K2NiF4-type Ca2SiO4: theory against experiment

Lattice constant c. Calculations give 11.65 Å with HSE, 11.61 Å with GGA-PBEsol, 11.72 Å with GGA-PBE and 11.64 Å with r²SCAN. Measurements give 11.66 Å (powder).

Lattice constant a. Calculations give 3.566 Å with r²SCAN, 3.611 Å with GGA-PBE, 3.569 Å with GGA-PBEsol and 3.569 Å with HSE. Experiment gives 3.564 Å (K2NiF4 type, synthesized at 22-26 GPa, powder X-ray diffraction).